First-principles data

Compound  Space group  Case  Functional  Remark  ω_max(Γ) [cm-1]  observed
Ga₃AlPAs₃  R3m  -  HSE06  without LO-TO splitting  387  -
magnesium sesquicarbide  C2/m  under biaxial strain of +3% in the (100) plane, other dimensions fixed  r2SCAN  without LO-TO splitting  1687  -
MgSb₂  Pna2₁  -  PBEsol  without LO-TO splitting  267  -
Sr2HfSnO6  C2/m  -  PBEsol  doubtful: two programs disagree under PBEsol; without LO-TO splitting  778  -
1T-NbTe2  P-3m1  -0.5% uniaxial strain along [1-100]  rVV10  without LO-TO splitting  245  unstrained NbTe2 (monoclinic distorted 1T, C2/m): highest zone-centre phonon = 254.1 cm⁻¹ (Raman spectroscopy)
scheelite-type yttrium orthovanadate  I4₁/a  -  PBEsol  without LO-TO splitting  830  highest zone-centre phonon = 828 cm⁻¹ (Raman scattering)
Zr₃Sn  P6₃/mmc  -  PBEsol  without LO-TO splitting  201  -
K₂HgTe  Fm-3m  -  PET-OMat-S (machine-learned potential)  without LO-TO splitting  107  -
In2CuAu  Amm2  -  HSE06  without LO-TO splitting  145  -
Cu₂Tl₂Se₃S  C2  under an applied pressure of 4 GPa  SevenNet-l3i5 (machine-learned potential)  without LO-TO splitting  324  -
TiTaMnIr  F-43m  -  MACE-MPA-0 (machine-learned potential)  without LO-TO splitting  249  -
MgCdTeS  Pm  +3.6% shear strain between [001] and [010]  HSE06  without LO-TO splitting  331  -